First-principles data

| compound | space group | case | method | V/N [A^3/atom] | experiment |
|---|---|---|---|---|---|
| C1 Si2 Ta2 Y1 | P4/mmm, tetragonal | - | SevenNet-l3i5 (machine-learned potential) | 17.0 | - |
| delafossite AgInO₂ | R3̄m, rhombohedral | -1.2% uniaxial strain along [1-100] | HSEsol | 14.3 | unstrained AgInO2 (R-3m): volume 14.63 Å³/atom (diffraction) |
| Ga1 Sc3 Zn2 | P4/mmm, tetragonal | - | r²SCAN | 18.5 | - |
| Co1 Mo4 P1 | I422, tetragonal | - | PBEsol | 13.6 | - |
| 3C-SiC | F-43m | +1% biaxial strain in the (110) plane | r²SCAN | 10.5 | unstrained SiC (F-43m): volume 10.35 Å³/atom (diffraction) |
| CoNi2 | I4/mmm | +0.5% biaxial strain in the (001) plane | r²SCAN | 10.6 | - |
| rhombohedral BaTiO₃ | - | -2.4% uniaxial strain along [1-100] | PBEsol | 12.6 | unstrained BaTiO3 (R3m): volume 12.85 Å³/atom (diffraction) |
| Ag1 Au4 In1 | C2/m, monoclinic | - | HISS+SOC | 17.9 | - |